Computed values

crystal; symmetry; system; theory; remark; result; experiment
scandium aluminum oxide (ScAlO3); Pmc2_1, orthorhombic; -; vdW-DF-cx; -; hole mass (harmonic mean over directions) 0.992 m_e; -
terbium ruthenium boride (TbRu2B2); I4/mmm, tetragonal; -; r2SCAN meta-GGA; without LO-TO splitting; top optical phonon 580 cm⁻¹; -
MgAg2SiTe4; I-42m, tetragonal; -; GGA-PBEsol; -; lowest optical phonon at the zone centre (negative if imaginary) 29.62 cm⁻¹; -
zinc-blende AlAs; -; -; r2SCAN meta-GGA; -; static permittivity 10.2; static permittivity = 10.06 (300 K, derived from the measured refractive index)
Ca2OS; R-3m, rhombohedral; -; HSE06 hybrid DFT; -; theoretical band gap 3.39 eV; -
Sc3Cu4Si2; P-62m; -; r2SCAN meta-GGA; -; density of states within about 0.2 eV of the Fermi level 0.498 states/eV per atom; -
ordered Sn0.125Ge0.25Si0.625; Pmm2, orthorhombic; -3.6% (100) biaxial strain; DFT-LDA; -; "energy relative to the unstrained cell 29.32 meV/atom; mean in-plane stress, positive in tension -5.985 GPa"; -
2H-ScCuO2; P63/mmc; -; sX-LDA; -; theoretical smallest direct gap 4.270 eV; ScCuO2 (3-layer polytype, R-3m): optical gap = 3.88 eV (powder, UV-vis absorption spectra)